Calculated properties

When NaBiO2 [C2/c] is calculated with r2SCAN+rVV10, the cell volume per atom is 15.1 Å³/atom. When NaBiO2 (C2/c) is measured, the volume is 15.60 Å³/atom (diffraction).